Computed values

Task: estimate the r2SCAN+D3(BJ)-ATM result for TiSe2I2 (space group C2/m).
Answer: ΔE_f -0.93 eV atom⁻¹

Task: estimate the SevenNet-l3i5 (machine-learned potential) result for Ba2RuAlO6 (space group Fm-3m) (+1.5% shear strain between [110] and [001]) (remark: not the ground state).
Answer: lowest Γ-point phonon frequency excluding acoustic modes (imaginary reported as negative) 128.9 1/cm

Q: What does SevenNet-0 (machine-learned potential) give for Ti3Mn2Pd intermetallic (space group P4/mmm, #123) (remark: without LO-TO splitting)?
A: The highest-frequency Γ mode without LO–TO splitting is 283 1/cm.

Q: What does PBEsol give for LiTiPdGa intermetallic (space group F-43m, #216) (remark: without LO-TO splitting)?
A: The highest-frequency Γ mode without LO–TO splitting is 426 1/cm.

Q: What does PET-OMat-S (machine-learned potential) give for Ni2CuGa (space group I4/mmm)?
A: The ΔE_f is -0.27 eV atom⁻¹.

Experimentally, unstrained MgTiO3 (R-3) has a highest zone-centre phonon of 714 cm⁻¹ (powder, 293 K, Raman spectroscopy).
Task: estimate the HSE06 result for MgTiO3 (magnesium titanium oxide) (space group Pnma, #62) (using the MgSiO3 cell parameters) (remark: without LO-TO splitting).
Answer: highest-frequency Γ mode without LO–TO splitting 987 1/cm

Task: estimate the PBEsol result for Ca2Pd3Ga (space group R-3m).
Answer: DOS within ~0.2 eV of E_F 0.397 states/eV per atom, polycrystalline shear modulus in the Voigt-Reuss-Hill approximation 39.27 GPa, VRH-averaged elastic modulus E 104.0 GPa, second-order elastic constant C11 169.2 GPa, second-order elastic constant C12 58.83 GPa and second-order elastic constant C13 63.55 GPa

Task: estimate the TASK result for B7N5P2 (space group I-4m2, #119).
Answer: calculated VBM–CBM gap 1.00 eV

Q: What does PBEsol give for BaY intermetallic (space group P63/mmc, #194) (remark: doubtful)?
A: The average band velocity magnitude at E_F is 2.473 10⁵ m/s.

Q: What does PBEsol give for MgHg3O4 (magnesium mercury oxide) (space group P-4m2, #115) (remark: without LO-TO splitting)?
A: The highest-frequency Γ mode without LO–TO splitting is 525 1/cm.

Task: estimate the SevenNet-l3i5 (machine-learned potential) result for InAu2Sb (indium gold antimonide) (space group Pmmm, #47).
Answer: ΔE_f -0.12 eV atom⁻¹

Q: What does HSE06 give for Zr3FeRh2 intermetallic (space group P4/mmm, #123)?
A: The net magnetic moment μ is 0.40 μB per atom.